Q: What does r2SCAN+rVV10 give for Sb(SO4)Cl (#2)?
A: The average volume per atom is 15.9 A^3/atom.

Task: estimate the r2SCAN meta-GGA result for LiAlF4 (P21/c).
Answer: average volume per atom 9.7 A^3/atom

Task: estimate the r2SCAN meta-GGA result for LaHgCd (P-6m2).
Answer: average volume per atom 26.8 A^3/atom

Task: estimate the DFT-LDA result for CuTh2Te6 (#6).
Answer: average volume per atom 29.5 A^3/atom

Task: estimate the r2SCAN+rVV10 result for BaAg2GeS4 (#23).
Answer: average volume per atom 23.3 A^3/atom
In the lab, BaAg2GeS4 (I-42m) shows a volume of 23.36 Å³/atom (diffraction).

Task: estimate the DFT-LDA result for TlCa2SbTe4 (#65).
Answer: average volume per atom 30.8 A^3/atom

Task: estimate the r2SCAN meta-GGA result for BaMgSbAs (#129).
Answer: average volume per atom 29.6 A^3/atom

Q: What does r2SCAN meta-GGA give for PtSiS (#198)?
A: The average volume per atom is 16.3 A^3/atom.

Task: estimate the r2SCAN meta-GGA result for tantalum carbide (#194).
Answer: average volume per atom 11.1 A^3/atom
In the lab, TaC (Fm-3m) shows a volume of 11.04 Å³/atom (diffraction).

Task: estimate the r2SCAN+rVV10 result for Ba2Bi4GeS10 (#135).
Answer: average volume per atom 25.8 A^3/atom

Task: estimate the r2SCAN+rVV10 result for 3R-tantalum disulfide.
Answer: average volume per atom 19.6 A^3/atom
Measurements on TaS2 (Fmm2) find a volume of 35.06 Å³/atom (diffraction).

Task: estimate the r2SCAN meta-GGA result for BaSb2O4 (#12).
Answer: average volume per atom 21.6 A^3/atom

Q: What does r2SCAN+rVV10 give for delta-Sb2Te?
A: The average volume per atom is 31.8 A^3/atom.

Task: estimate the DFT (PBEsol) result for Sc5Tl3 (#193).
Answer: average volume per atom 23.2 A^3/atom

Q: What does r2SCAN+rVV10 give for NaNbOF4 (#5)?
A: The average volume per atom is 14.6 A^3/atom.

Q: What does r2SCAN+rVV10 give for Ca2ThHfAs4 (#10)?
A: The average volume per atom is 24.9 A^3/atom.